DFT results

Within r2SCAN meta-GGA, C14 Laves phase TiFe2 [P63/mmc] (-2.4% (0001) biaxial strain) (remark: doubtful) is found to have a DOS near E_F (about ±0.4 eV) of 0.780 states/eV per atom, a spin polarization P close to the Fermi level of -8.79 % and a maximum local spin moment of 1.909 μ_B. In experiments on TiFe2 (P63/mmc), the ordered moment is 1.4 μB (for Fe, the largest, on the 6h site, at 4 K).

Within PET-MAD-S 1.6 (machine-learned potential), V3GeN [Cmcm] (under 10 GPa pressure) is found to have a volume per atom of 11.2 Å^3/atom.